V2Ru3Fe3 in R3m by PBEsol => lattice constant a 4.136 Å, c lattice constant 20.28 Å
Cd5HgSe5Te in Cm, Ag substituting for Cd (site 5 of 5), 1 in 15 by r2SCAN => lattice constant a 16.24 Å, unit cell dimension b 4.387 Å, c lattice constant 10.43 Å, ⟨d⟩ from the doped site to its 4 NNs 2.647 Å, relative change in volume per atom -0.581 %
tetragonal HfCuGe2 in P4/nmm by r2SCAN => lattice constant a 3.765 Å, c lattice constant 9.103 Å
Ir2S3 in Pbcn by PBEsol => lattice constant a 8.425 Å, unit cell dimension b 5.995 Å, c lattice constant 6.118 Å, D_calc 10.33 g/cm³, mean nearest-neighbour distance 2.317 Å, mean separation ⟨d⟩ between sulfur and its 4 closest neighbors 2.363 Å; vs measured: density 10.2 g/cm³
rhombohedral In6NP4As in R3 by r2SCAN => lattice constant a 7.066 Å, c lattice constant 20.05 Å, D_calc 5.183 g/cm³, mean nearest-neighbour distance 2.402 Å, mean nearest-neighbour distance of In 2.322 Å
inverse perovskite Sm3InN by PBEsol => lattice constant a 4.912 Å; vs measured: a = 4.908 Å (cubic)
ScAlO3 perovskite in Pnma by r2SCAN => lattice constant a 5.223 Å, unit cell dimension b 7.212 Å, c lattice constant 4.928 Å; vs measured: a = 5.232, b = 7.205, c = 4.937 Å (283 K, diffraction, on the paper's own axes)
cubic Hf2MoPt in Fm-3m, Zn-on-Pt substitution (Zn_Pt), on 1 of 8 sublattice sites by r2SCAN => lattice constant a 6.570 Å, ⟨d⟩ from the doped site to its 8 NNs 2.836 Å, relative change in volume per atom 0.064 %
hexagonal ordered YTe0.5Se0.5 in P6_3/mmc, S-on-Se substitution (S_Se), on 1 of 8 sublattice sites by r2SCAN => lattice constant a 4.139 Å, c lattice constant 14.18 Å, ⟨d⟩ from the doped site to its 6 NNs 2.720 Å, relative change in volume per atom -0.690 %
tetragonal Hf2TiO6 in P4_2/mnm by HSE06 => lattice constant a 4.751 Å, c lattice constant 9.397 Å, D_calc 7.842 g/cm³, mean nearest-neighbour distance 1.993 Å, minimum interatomic distance 1.961 Å
epsilon-InSe in P-6m2, Fe substituting for Se (site 1 of 2), 1 in 16 by r2SCAN+rVV10 => lattice constant a 4.018 Å, c lattice constant 16.29 Å, ⟨d⟩ from the doped site to its 3 NNs 2.778 Å, relative change in volume per atom -3.349 %
monoclinic ordered Sn0.375Ge0.625S0.375Te0.625 in Pm by r2SCAN+rVV10 => lattice constant a 8.801 Å, unit cell dimension b 4.108 Å, c lattice constant 11.99 Å, β (conventional cell) 98.41 deg
orthorhombic BaPt2Al2 in Cmme, Hg-on-Al substitution (Hg_Al) (4-fold site), on 1 of 12 sublattice sites by r2SCAN => lattice constant a 6.243 Å, unit cell dimension b 6.557 Å, c lattice constant 10.38 Å, ⟨d⟩ from the doped site to its 4 NNs 2.800 Å, relative change in volume per atom 1.061 %
WMo3Se6Te2 in Pmm2, Sb substituting for Te, 1 in 4 by r2SCAN+D3(BJ) => lattice constant a 3.337 Å, unit cell dimension b 13.45 Å, c lattice constant 5.806 Å, ⟨d⟩ from the doped site to its 3 NNs 2.770 Å, relative change in volume per atom -0.211 %
rock-salt InAs in Fm-3m, Si-on-In substitution (Si_In), 6.25% Si-doped by r2SCAN => lattice constant a 5.666 Å, ⟨d⟩ from the doped site to its 6 NNs 2.590 Å, relative change in volume per atom -1.063 %
monoclinic HAlSO5 in C2/c, Pb-on-Al substitution (Pb_Al), on 1 of 4 sublattice sites by r2SCAN => lattice constant a 7.223 Å, unit cell dimension b 7.475 Å, c lattice constant 7.210 Å, ⟨d⟩ from the doped site to its 6 NNs 2.315 Å, relative change in volume per atom 9.824 %